Simulation summary

[HSE06] Al1 As8 Ga3 In4 [P-4m2, tetragonal], uniaxial [110] strain of -1.5%: lattice constant a = 4.137 Å, lattice constant c = 23.76 Å, density = 5.288 g/cm³, mean distance to the nearest neighbour = 2.514 Å, shortest distance from In to its first shell of neighbours = 2.615 Å, longest distance from In to its first shell of neighbours = 2.617 Å
[EV93] Cr1 Pt4 [I4/m, tetragonal] (remark: not the ground state): computed band gap = 0.00 eV
[MS0] Al4 Ga1 In1 N2 [P-6m2, hexagonal]: formation energy = -0.39 eV/atom
[PBEsol] Pb3Zn2Se2Te3 [Imm2]: computed band gap = 0.00 eV
[GFN1-xTB (tight binding)] B1 InN, ε_biax = -1.6% in the (001) plane (remark: without LO-TO splitting): highest zone-center phonon frequency = 287 cm-1; vs measured: InN (F-43m): highest zone-centre phonon 457 cm⁻¹ (film, Raman scattering)
[mTASK] Hf2 Mn1 S4 [C2/m, monoclinic]: density of states within about 0.2 eV of the Fermi level = 0.284 states/eV per atom, spin polarisation near the Fermi level = -2.71 %, largest spin moment on one atom = 4.386 μB
[r2SCAN+D3(BJ)] ordered As2Te1.5S1.5 [Cm, monoclinic]: volume = 25.3 Å³/atom
[DD-RSH-CAM] Ruddlesden-Popper Ba2ZrO4, [001]–[100] shear strain: +4.5%: computed band gap = 5.83 eV